Calculated properties

Task: estimate the DFT (PBEsol) result for chalcopyrite zinc germanium arsenide.
Answer: mean atomic volume 22.4 Å³ per atom
As measured, it has a volume of 22.40 Å³/atom (diffraction).

Q: What does vdW-DF-cx give for SiS2-type beryllium chloride?
A: The mean atomic volume is 23.1 Å³ per atom.
Experiment gives it a volume of 22.58 Å³/atom (diffraction).

Q: What does revPBE+D3 give for cubic Pt<sub>3</sub>Li<sub>2</sub>B (P4<sub>3</sub>32, no. 212)?
A: The mean atomic volume is 12.5 Å³ per atom.
Experimentally, it has a volume of 12.84 Å³/atom (diffraction).

Q: What does revPBE give for orthorhombic dicalcium germanide?
A: The mean atomic volume is 29.1 Å³ per atom.
Experimentally, Ca2Ge (P63mc) has a volume of 31.39 Å³/atom (diffraction).

Q: What does BEEF-vdW give for B33 HfPt (Cmcm)?
A: The mean atomic volume is 19.1 Å³ per atom.
In experiments on HfPt (Pm-3m), the volume is 16.85 Å³/atom (diffraction).

Q: What does r²SCAN0 give for C49 zirconium disilicide?
A: The mean atomic volume is 16.5 Å³ per atom.
Measurements on it find a volume of 16.71 Å³/atom (diffraction).

Task: estimate the optB88-vdW result for hexagonal bismuth tellurochloride (P6<sub>3</sub>mc, no. 186).
Answer: mean atomic volume 33.6 Å³ per atom

Task: estimate the vdW-DF2 result for orthorhombic Sn<sub>2</sub>BaS<sub>5</sub> (Pccn, no. 56).
Answer: mean atomic volume 28.2 Å³ per atom
Experimentally, it has a volume of 25.21 Å³/atom (293 K, diffraction).

Task: estimate the optB88-vdW result for GaNb4S8 (F-43m).
Answer: mean atomic volume 19.5 Å³ per atom
In the lab, it shows a volume of 19.14 Å³/atom (293 K, diffraction).

Q: What does BEEF-vdW give for B33 PdZr?
A: The mean atomic volume is 19.4 Å³ per atom.

Task: estimate the r²SCAN0 result for monoclinic Ti<sub>4</sub>Sm<sub>2</sub>BaO<sub>12</sub> (Pm, no. 6).
Answer: mean atomic volume 12.0 Å³ per atom

Task: estimate the DFT (PBEsol) result for rutile-type iridium oxide.
Answer: mean atomic volume 10.5 Å³ per atom
As measured, IrO2 (P42/mnm) has a volume of 10.68 Å³/atom (diffraction).

Q: What does DFT (PBE) give for orthorhombic In<sub>4</sub>Ba<sub>5</sub>Te<sub>4</sub>S<sub>7</sub> (Imm2, no. 44)?
A: The mean atomic volume is 32.8 Å³ per atom.
In experiments on it, the volume is 31.43 Å³/atom (293 K, diffraction).

Q: What does revPBE give for triclinic barium zinc pyrophosphate (P-1, no. 2)?
A: The mean atomic volume is 14.8 Å³ per atom.
As measured, it has a volume of 13.01 Å³/atom (diffraction).

Q: What does revTPSS give for L12 YPd3 (Pm-3m)?
A: The mean atomic volume is 16.8 Å³ per atom.
Experimentally, it has a volume of 16.83 Å³/atom (diffraction).

Task: estimate the PBE0 result for FeB-type thorium monosilicide.
Answer: mean atomic volume 24.2 Å³ per atom
In the lab, it shows a volume of 24.08 Å³/atom (diffraction).

Q: What does AM05 give for monoclinic strontium chromate?
A: The mean atomic volume is 14.4 Å³ per atom.
In experiments on SrCrO4 (P21/c), the volume is 14.26 Å³/atom (diffraction).

Q: What does vdW-DF-cx give for Heusler FeCo<sub>2</sub>Ge (Fm-3m, no. 225)?
A: The mean atomic volume is 11.4 Å³ per atom.

Q: What does PET-OMATPES (a learned potential that was trained on r²SCAN), at its own relaxed structure and not DFT's give for BeAl2O4 (Pnma)?
A: The mean atomic volume is 8.1 Å³ per atom.
Experimentally, it has a volume of 8.16 Å³/atom (diffraction).

Q: What does DFT (LDA) give for cubic PdMn (Pm-3m, no. 221)?
A: The mean atomic volume is 13.2 Å³ per atom.
When it is measured, the volume is 15.63 Å³/atom (diffraction).

Q: What does PBE0 give for orthorhombic InGdBa<sub>2</sub>Se<sub>5</sub> (Cmc2<sub>1</sub>, no. 36)?
A: The mean atomic volume is 30.6 Å³ per atom.
In experiments on it, the volume is 29.57 Å³/atom (153 K, diffraction).

Q: What does AM05 give for monoclinic SnCs<sub>2</sub>P<sub>2</sub>Se<sub>6</sub> (P2<sub>1</sub>/c, no. 14)?
A: The mean atomic volume is 34.9 Å³ per atom.
As measured, it has a volume of 32.97 Å³/atom (293 K, diffraction).

Q: What does rev-vdW-DF2 give for BN (F-43m)?
A: The mean atomic volume is 5.9 Å³ per atom.
When it is measured, the volume is 5.91 Å³/atom (diffraction).

Q: What does SCAN give for orthorhombic HgBa<sub>2</sub>S<sub>5</sub> (Pnma, no. 62)?
A: The mean atomic volume is 27.9 Å³ per atom.
Experimentally, it has a volume of 27.67 Å³/atom (293 K, diffraction).

Q: What does revPBE give for SnF4 (I4/mmm) (remark: it relaxed far from the starting structure)?
A: The mean atomic volume is 21.0 Å³ per atom.
Experiment gives it a volume of 13.01 Å³/atom (diffraction).

Q: What does vdW-DF2 give for tetragonal titanium beryllide (I4/mmm, no. 139)?
A: The mean atomic volume is 8.5 Å³ per atom.

Q: What does r²SCAN+D4 give for Mo2S3 (P21/m)?
A: The mean atomic volume is 16.5 Å³ per atom.
When Mo2S3 (P21/m) is measured, the volume is 16.48 Å³/atom (diffraction).

Q: What does DFT (r2SCAN) give for trigonal Rb<sub>3</sub>Sb<sub>2</sub>Br<sub>9</sub> (P-3m1, no. 164)?
A: The mean atomic volume is 37.2 Å³ per atom.
Measurements on it find a volume of 37.89 Å³/atom (diffraction).

Q: What does r²SCAN+D4 give for monoclinic Ca<sub>5</sub>B<sub>3</sub>O<sub>9</sub>F (Cm, no. 8)?
A: The mean atomic volume is 12.5 Å³ per atom.
Measurements on it find a volume of 12.59 Å³/atom (diffraction).

Task: estimate the optB88-vdW result for monoclinic lithium azide (C2/m, no. 12).
Answer: mean atomic volume 10.7 Å³ per atom

Task: estimate the BEEF-vdW result for hexagonal lutetium manganite (P6<sub>3</sub>cm, no. 185).
Answer: mean atomic volume 12.4 Å³ per atom
Experimentally, it has a volume of 11.96 Å³/atom (293 K, diffraction).

Q: What does BLYP give for KOH (P21/c)?
A: The mean atomic volume is 15.5 Å³ per atom.
Measurements on KOH (P21/c) find a volume of 14.04 Å³/atom (diffraction).